## NaNCO (R3m)
GGA-PBEsol results
cell volume per atom: 14.2 Å³/atom
experiment: volume = 13.93 Å³/atom (diffraction)

## Cs₂ScInBr₆ (#148)
DFT-LDA results
remark: doubtful
m_h* (harmonic average over directions): 0.647 m₀